We ran r²SCAN+rVV10 on neutral Se on the Ta site in Hf2TaS4Se2 [P3m1, trigonal] (36-atom host supercell, chemical potentials taken from the elemental phases) and found that its formation energy is 3.5 eV. When the (100) surface of NaNpCO5 [Pmn21, orthorhombic] (slab thickness = 4.9 Å) is calculated with LDA+U, the highest spin magnetic moment among all atomic sites is 1.475 μB. When Ti at the Sn position (site 2 of 2) in NbMoSn2S8 [Pmm2, orthorhombic] (sublattice concentration 1/4) is calculated with r²SCAN+rVV10, the average DOS within approximately ±0.4 eV of the Fermi level is 0.418 states/eV per atom. We ran r²SCAN on the (010) surface of Ca3Pd4Sn2 [C2/m, monoclinic] (slab thickness = 9.0 Å) and found that its mean nearest-neighbor separation is 2.757 Å, its film thickness (nucleus to nucleus) is 7.022 Å and its minimum atomic pair distance r_min is 2.604 Å. We ran GGA-PBEsol on the (100) surface of Pd8CuIn2 [C2/m, monoclinic] (slab thickness = 13.3 Å) and found that its work function is 4.5 eV. When Cd2SnGeP4 [I-4] is calculated with GGA-PBEsol, the directional harmonic mean hole mass ⟨1/mh*⟩⁻¹ is 0.135 mₑ. We ran GGA-PBEsol on K2PuCl6 [C2/m, monoclinic] and found that its unit cell dimension a is 12.62 Å, its b is 7.158 Å, its length of lattice vector c is 7.363 Å, its calculated density is 3.289 g cm⁻³, its mean nearest-neighbor separation is 2.691 Å and its β angle of the conventional unit cell is 125.7 °. In experiments on it, b = 7.611 Å (powder X-ray diffraction, on the paper's own axes). When Cu2Pd4AuSn [Amm2] is calculated with HSE, the average DOS within approximately ±0.4 eV of the Fermi level is 0.263 states/eV per atom and the ΔH_mix relative to Cu6AuSn (P-6m2) and Pd6AuSn (P-6m2) is -124.5 meV atom⁻¹. We ran HISS on RuCo2NiRh2Al6 [Pmm2, orthorhombic] and found that its average DOS within approximately ±0.4 eV of the Fermi level is 0.161 states/eV per atom and its ΔH_mix relative to RuCo2Ni3Al6 (Pmm2) and RuCo2Rh3Al6 (Pmm2) is 33.06 meV atom⁻¹. When the (110) surface of Hf4ZrC5 [I4/m] (20.7 Å film) is calculated with HSE, the work function is 3.9 eV. We ran PBEsol+U on LiCd2GaSe4 [I-42m, tetragonal] and found that its calculated band gap is 1.3 eV. When the (100) surface of PtNi4Cu4 [I4/mmm, tetragonal] (slab thickness = 15.2 Å) is calculated with HSE, the magnetic moment is 0.4 μB/atom. When the (100) surface of ZnSeF [C2, monoclinic] (slab thickness = 10.2 Å) is calculated with GGA-PBEsol, the electron affinity (EA) is 4.9 eV. When a neutral N interstitial in Sc6SbAs3S2 [P-1] (36-atom cell, from the pure elements) is calculated with MS1 (remark: doubtful: it includes the strain energy of another functional's geometry), the formation energy is 0.8 eV. We ran mBEEF on the neutral Sr vacancy (11-fold site) in Sr6SiSn2 [P31m, trigonal] (27-atom host supercell, chemical potentials taken from the elemental phases) (remark: doubtful: it includes the strain energy of another functional's geometry) and found that its formation energy is 1.5 eV. When the (10-10) surface of Mg3Ir2PtIn3 [P-62m, hexagonal] (slab thickness = 6.6 Å) is calculated with r²SCAN (remark: doubtful), the work function is 4.2 eV. When the (110) surface of Rb3O4F [I4/mmm, tetragonal] (slab thickness = 11.4 Å) is calculated with HSE (remark: doubtful), the calculated Eg^dir is 0.252 eV. We ran GGA-PBEsol on Ti3In2 [R-3m, rhombohedral] and found that its magnetic moment is 0.3 μB/atom. When the (10-10) surface of Ti6In2N [P-3m1, trigonal] (slab thickness = 5.1 Å) is calculated with DFT-LDA, the average DOS within approximately ±0.2 eV of the Fermi level is 1.817 states/eV per atom. When the (001) surface of Ba4PdAu [C2/c, monoclinic] (slab thickness = 6.4 Å) is calculated with GGA-PBEsol, the γ_surf is 0.4 J/m2. When the (100) surface of CoAu3Cu2Sn6 [C2/m, monoclinic] (slab thickness = 6.5 Å) is calculated with GGA-PBEsol, the γ_surf is 1.0 J/m2. When Mn5B2Ga [I4/mcm, tetragonal] is calculated with SCAN+rVV10 (remark: doubtful: it includes the strain energy of another functional's geometry), the formation enthalpy is -0.3 eV atom⁻¹. When a neutral Sc vacancy (site 2 of 2) in Sc6Se5S [C2/m] (36-atom cell, from the pure elements) is calculated with MACE-MPA-0 (machine-learned potential), the formation energy is 0.7 eV. We ran HSE on the (101) surface of LuAu4 [I4/m, tetragonal] (slab thickness = 10.5 Å) and found that its average DOS within approximately ±0.2 eV of the Fermi level is 0.282 states/eV per atom. When the (100) surface of CaRh2Al2 [P4/mbm, tetragonal] (slab thickness = 7.4 Å) is calculated with WC, the work function is 4.1 eV. We ran r²SCAN on Cd2Hg3Zn3Te8 [P-4, tetragonal] and found that its unit cell dimension a is 6.433 Å and its length of lattice vector c is 12.64 Å. We ran HSE on V2Se3 [P-1, triclinic] (remark: not the ground state) and found that its magnetic moment is 0.8 μB/atom. When the (11-20) surface of Cd2SnS2Se [P3m1, trigonal] (slab thickness = 7.9 Å) is calculated with WC, the electron affinity (EA) is 3.9 eV. We ran optPBE-vdW on the (10-10) surface of Hf3Au2CuAl3 [P-62m, hexagonal] (slab thickness = 5.8 Å) and found that its calculated band gap is 0.0 eV. We ran HISS on the (100) surface of Pt2Pd2Ni5 [C2/m, monoclinic] (slab thickness = 20.8 Å) (remark: doubtful: the cells may be in different spin or electronic states, so their differences needn't come from the stated change) and found that its average DOS within approximately ±0.2 eV of the Fermi level is 0.236 states/eV per atom, its spin polarisation of the electronic states near the Fermi level is -16.60 % and its highest spin magnetic moment among all atomic sites is 1.424 μB. We ran PET-OMat-S (machine-learned potential) on Na at the Hf position in rock-salt hafnium carbide [Fm-3m, cubic] (sublattice concentration 1/16) and found that its substitution energy E_sub is 6.9 eV. When the (110) surface of YAu3Ga2 [C2/m, monoclinic] (slab thickness = 8.5 Å) is calculated with r²SCAN, the mean nearest-neighbor separation is 2.635 Å, the film thickness (nucleus to nucleus) is 7.574 Å and the minimum atomic pair distance r_min is 2.486 Å.